compound & symmetry & system & functional & remark & result & measured \\
\hline
Sr2ZrHfO6 & Pmm2 & - & GGA-PBEsol & - & volume 14.0 Å³ per atom & - \\
GaN & - & atomically thin sheet & PBEsol+D3(BJ) & - & electron effective mass 0.25 electron masses & - \\
MgCdSTe & R3m & (11$\bar{2}$0) plane strained biaxially by +0.5% & PBE0@PBE & - & computed band gap 2.07 eV & - \\
NbMoTiVO8 & Cm & - & DFT-LDA & - & formation energy -2.74 eV per atom & - \\
westerveldite (FeAs) & - & (001) plane strained biaxially by +3% & GGA-PBE & doubtful & density of states within about 0.2 eV of the Fermi level 0.333 states/eV per atom & - \\
Pt$_{2}$Bi$_{3}$As & P2$_{1}$ & - & PET-OMAD-S (machine-learned potential) & - & formation energy -0.26 eV per atom & - \\
TiSiC$_{2}$ & P3m1 & (0001) plane strained biaxially by -2% & PET-OMat-S (machine-learned potential) & without LO-TO splitting & highest zone-center phonon 747 cm⁻¹ & - \\
GaBSb2 & R3m & at 3 GPa & WC & - & computed band gap 0.00 eV & - \\
Ta2NbN3 & R32 & -1.6% biaxial strain in the (10-10) plane & r²SCAN & without LO-TO splitting & highest zone-center phonon 611 cm⁻¹ & - \\
TiTaNbC3 & I4mm & +1% uniaxial strain along [110] & GGA-PBE & - & volume 11.0 Å³ per atom & - \\
B1 SrO & - & under 6 GPa & PET-MAD-S 1.6 (machine-learned potential) & - & volume 16.2 Å³ per atom & SrO (Fm-3m) at ambient pressure: volume 17.18 Å³/atom (diffraction) \\
HfNbV2Se8 & P2/m & - & SCAN & doubtful: the cells may differ in a second way, such as a distortion that only some of them made, so their differences needn't come from the stated change & magnetic moment 0.24 μB per atom & - \\